Sc2ZrGaC [P4/mmm] was studied in WC, where its volume equals 17.4 Å3/atom.
orthorhombic Cu2In [Cmcm] (4 GPa) was studied in PBEsol, where its volume equals 14.2 Å3/atom.
trigonal Cd2MgSeTe2 [P3m1] was studied in revTPSS, where its volume equals 32.5 Å3/atom.
Within MACE-MPA-0 (machine-learned potential), Ir2RhAl3 [Cmmm] (-1% biaxial strain in the (001) plane) is found to have a volume of 13.5 Å3/atom.
Within PET-OMat-S (machine-learned potential), Ti2Sn [P63/mmc] (-3% biaxial strain in the (0001) plane) is found to have a volume of 17.5 Å3/atom. As measured, unstrained Ti2Sn (P63/mmc) has a volume of 17.81 Å³/atom (diffraction).
Within r2SCAN, tetragonal LaCuZnAl2 [I-4m2] is found to have a volume of 19.5 Å3/atom.
tetragonal V2Pt3 [I4/mmm] was studied in HSE06, where its volume equals 14.1 Å3/atom.
Within HSE06, rhombohedral LaAuNiZn [R3m] is found to have a volume of 20.4 Å3/atom.
Rh2PdZn3 [P4/mmm] (at 12 GPa) was studied in HSE06, where its volume equals 12.8 Å3/atom.
monoclinic Hf3S2Se3Te [Cm] was studied in optPBE-vdW, where its volume equals 26.3 Å3/atom.
Ga3BP4 [P-4m2] (+1.5% biaxial strain in the (001) plane) was studied in r2SCAN, where its volume equals 18.3 Å3/atom.
Within TM, antifluorite magnesium silicide (-1% (111) biaxial strain) is found to have a volume of 20.4 Å3/atom. Experiment gives unstrained Mg2Si (Fm-3m) a volume of 21.22 Å³/atom (diffraction).
Within OFR2, NbRhSn [F-43m] (-0.75% uniaxial strain along [111]) is found to have a volume of 19.2 Å3/atom. When unstrained NbRhSn (F-43m) is measured, the volume is 19.21 Å³/atom (diffraction).
Within r2SCAN, monoclinic KAgZn3O4 [Cm] (+0.8% (010) biaxial strain) is found to have a volume of 13.6 Å3/atom.
Within PBEsol, orthorhombic AlBNP [Pmc21] (+1% (001) biaxial strain) is found to have a volume of 11.7 Å3/atom.
Within r2SCAN, TiTaNi2Al4 [Pmm2] (-2% uniaxial strain along [001]) is found to have a volume of 14.2 Å3/atom.
Within PBEsol, Sc3PtZn2 [P-3m1] is found to have a volume of 17.6 Å3/atom.
AlB3SbAs3 [Pm] was studied in PBEsol, where its volume equals 16.8 Å3/atom.
monoclinic In2Al3GaAs4P2 [Cm] was studied in r2SCAN, where its volume equals 23.8 Å3/atom.
Within vdW-DF2, monoclinic Sc3BiSeTe5 [Cm] is found to have a volume of 34.0 Å3/atom.
Within PET-MAD-S 1.6 (machine-learned potential), monoclinic MgZn4Se3Te2 [Cm] is found to have a volume of 25.7 Å3/atom.
trigonal nickel diselenide (NiSe2) [P-3m1] was studied in LDA, where its volume equals 16.7 Å3/atom. Experimentally, NiSe2 (Pa-3) has a volume of 17.67 Å³/atom (diffraction).
Within r2SCAN, RbPbTlBr6 [P312] is found to have a volume of 40.5 Å3/atom.
Al4Si4TeS3 [Pm] was studied in r2SCAN+rVV10, where its volume equals 23.1 Å3/atom.
In6N2AsPSb2 [Cm] was studied in HSE06, where its volume equals 25.2 Å3/atom.
tetragonal Be2ZnHgS4 [P-42m] was studied in r2SCAN, where its volume equals 18.2 Å3/atom.
tetragonal NiAuSn [I4/mmm] (+0.75% strain applied along the [100] axis) was studied in r2SCAN, where its volume equals 17.3 Å3/atom.
tetragonal AgAl [P4/mmm] was studied in EAM (force field), where its volume equals 16.7 Å3/atom. In the lab, AgAl (R-3m) shows a volume of 17.18 Å³/atom (diffraction).
tetragonal BaMg4GeSi2 [P4/mmm] was studied in HSE06, where its volume equals 22.9 Å3/atom.
rhombohedral GaAlB2N4 [R3m] (3 GPa) was studied in PET-OMAD-S (machine-learned potential), where its volume equals 8.3 Å3/atom.
orthorhombic CaAg2GeS4 [I222] was studied in LDA, where its volume equals 20.3 Å3/atom.
monoclinic RbNaMgO2 [C2/c] was studied in LDA, where its volume equals 15.2 Å3/atom.